HSE12s+SOC gives the (001) surface of LaRhSi2 (Cmcm, #63) (slab thickness = 4.2 Å) a theoretical band gap of 0.00 eV. In the lab, bulk LaRhSi2 (oC16 (CeNiSi2 type), Cmcm) shows a band gap of 0 eV (a metal, no gap).
DFT (PBEsol) predicts that the (100) surface of Y3BiTe2 (C2/m, #12) (slab thickness = 12.3 Å) has a density of states within about 0.2 eV of the Fermi level of 0.521 states/eV per atom.
DFT (PBEsol) predicts that Ni substituting for Cu in Ba2AuCuAs2 (P-6m2) (1 in 4) has a density of states within about 0.4 eV of the Fermi level of 0.254 states/eV per atom.
OFR2 predicts that Y4Ni2SiGe3 (Cm) has a theoretical band gap of 0.00 eV.
DFT (PBEsol) predicts that SrNbO3 (R-3c, #167) has a volume of 12.9 Å³/atom. In the lab, SrNbO3 (Pnma) shows a volume of 13.07 Å³/atom (diffraction).
hybrid DFT (HSE06) gives the point defect Zn_{Pt} (next to 8 Pt and 4 Rh) in Rh3Pt5 (I4/mmm, #139) (with 5% zinc) a density of states within about 0.4 eV of the Fermi level of 1.076 states/eV per atom.
r2SCAN+rVV10+SOC predicts that a neutral Se-on-Ir antisite in La8Ir3Te4Se (R-3m) (32-atom cell) has a density of states within about 0.4 eV of the Fermi level of 0.622 states/eV per atom.
DFT (r2SCAN) predicts that LaTa2Ir2 (I4/mmm, #139) has a formation energy of -0.68 eV/atom.
DFT-LDA predicts that Rb2TeSeS4 (P1, #1) (remark: doubtful) has a hole mass (harmonic mean over directions) of 1.149 m_e.
DFT (PBEsol) gives Zr2B (C2/m) a bulk modulus of 131 GPa.
DFT-LDA gives the (10-10) surface of TiTaAl (P63/mmc, #194) (slab thickness = 3.9 Å) a work function of 3.67 eV.
DFT (PBEsol) gives the point defect Cl_{S} (site 2 of 5) in Hf2Sn2S5Se3 (Pm, #6) (substituted fraction x = 1/10) (remark: doubtful: it includes the strain energy of another functional's geometry) a substitution energy of -0.17 eV.